DFT results

When PtRh₂Mg₅ in Pbam, no. 55 is calculated with PBEsol, the N(E) within ~0.4 eV of E_F is 0.401 states/eV per atom. When a Nb₂Ta₆Ti(112̄0) slab in P3̄m1, no. 164 (d_slab = 9.2 Å) is calculated with r2SCAN+D3(BJ), the WF is 4.82 eV. We ran PBEsol on RuCoW₈Ta₁₀ in I4/mmm, no. 139 and found that its longitudinal wave speed c_L in a polycrystal is 4.655 km/s, its transverse acoustic velocity v_T in polycrystalline form is 2.253 km/s and its Debye temperature from elastic constants is 298.1 K. When a HfO₂(100) slab in Pmn2₁, no. 31 (d_slab = 6.8 Å) is calculated with HSE06 (remark: doubtful: two programs disagree under PBEsol), the calculated E_g^dir is 5.063 eV. When bulk HfO2 (monoclinic, P21/c) is measured, the smallest direct gap is 5.61 eV (powder, 300 K, diffuse reflectance). We ran HSE06 on a nanosheet of gamma-PdCl₂ in P2₁/c, no. 14 (2-layer) and found that its conduction band minimum below the vacuum level is 5.38 eV. When Ca2Mg6Y in P6/mmm is calculated with PBEsol, the N(E) within ~0.4 eV of E_F is 0.834 states/eV per atom. When ordered CuIn₀.₅Al₀.₅S₂ in Fmm2, no. 42 is calculated with HLE16, the median optical excitation energy is 6.834 eV. When Cu₂AgMg₃ in P4/mmm, no. 123 is calculated with LDA (remark: doubtful: it includes the strain energy of another functional's geometry), the formation energy is -0.10 eV atom⁻¹. We ran HSE06+D3(BJ) on a Te_Se center (site 2 of 2) in gamma-GaSe in R3m, no. 160 (1 in every 14 substituted) and found that its calculated largest gap near E_F is 1.795 eV and its calculated E_LUMO − E_HOMO is 1.795 eV. Experiment gives undoped GaSe (R3m) a band gap of 2.1 eV (Photoluminescence). We ran HSE06 on NiHf₄Ge₄ in C2/m, no. 12 and found that its N(E) within ~0.4 eV of E_F is 0.352 states/eV per atom. We ran MS1 on a Ruᵢ⁰ center in RuY₆Sb₂ in P6̄2m, no. 189 (calculated in a cell of 27 atoms) and found that its N(E) within ~0.4 eV of E_F is 0.813 states/eV per atom. We ran HSE06 on a neutral Li interstitial in SrZrGeO5 in C2/c (32-atom cell) and found that its calculated largest gap near E_F is 5.285 eV and its calculated E_LUMO − E_HOMO is 0.000 eV. When CoIr₃ in Imm2, no. 44 is calculated with vdW-DF-C09, the total magnetic moment per atom is 0.57 μ_B/atom. We ran PBEsol on a neutral Mo-on-Nb antisite in NbWMo6 in P4/mmm (32-atom cell) and found that its N(E) within ~0.4 eV of E_F is 0.552 states/eV per atom. We ran SCAN+rVV10 on a Rh_Sn center in A15 SnV₃ (25% Rh substitution) and found that its N(E) within ~0.4 eV of E_F is 1.175 states/eV per atom. We ran r²SCAN on a vanadium-on-Al substitution in Al₂Ru in I4/mmm, no. 139 (1 in every 18 substituted) (remark: doubtful: the moment doesn't fit the electron count, so bands are partly filled on this k-mesh) and found that its total magnetic moment per cell is 2.405 Bohr magnetons and its largest single-site spin moment (m_max) is 1.806 Bohr magnetons. We ran r²SCAN on a Cd_Hg center in HgNaCsS₂ in Cmme, no. 67 (1 in every 6 substituted) and found that its calculated largest gap near E_F is 2.787 eV and its calculated E_LUMO − E_HOMO is 2.787 eV. When BiMgRb in P4/nmm, no. 129 is calculated with AM05, the calculated largest gap near E_F is 0.332 eV and the calculated E_LUMO − E_HOMO is 0.332 eV. When a TlHgKTe(110) slab in F4̄3m, no. 216 (d_slab = 11.3 Å) is calculated with vdW-DF-cx (remark: doubtful: the cells may differ in a second way, such as a distortion that only some of them made, so their differences needn't come from the stated change), the ionization energy is 3.36 eV. We ran PBEsol on an In_Pb center (next to 6 Se) in ordered PbS₀.₄Se₀.₆ in C2/m, no. 12 (1 in every 15 substituted) (remark: doubtful) and found that its total magnetic moment per cell is 0.324 Bohr magnetons and its largest single-site spin moment (m_max) is 0.076 Bohr magnetons. We ran LDA on a Bi_Sn center in SnSr₂I₆ in R3̄m, no. 166 (1 in every 4 substituted) (remark: doubtful: the moment doesn't fit the electron count, so bands are partly filled on this k-mesh) and found that its total magnetic moment per cell is 0.555 Bohr magnetons and its largest single-site spin moment (m_max) is 0.251 Bohr magnetons. We ran OFR2 on a Pd_Si center in A15 Cr₃Si (1 in every 8 substituted) and found that its N(E) within ~0.4 eV of E_F is 0.702 states/eV per atom. When the (010) surface of ZrTaW2C4 in P21/m (6.2 Å film) is calculated with r²SCAN, the surface energy σ is 2.96 J m⁻². We ran r²SCAN on the (001) surface of BaPt4In6 in I-42m (5.0 Å film) and found that its surface energy σ is 0.99 J m⁻².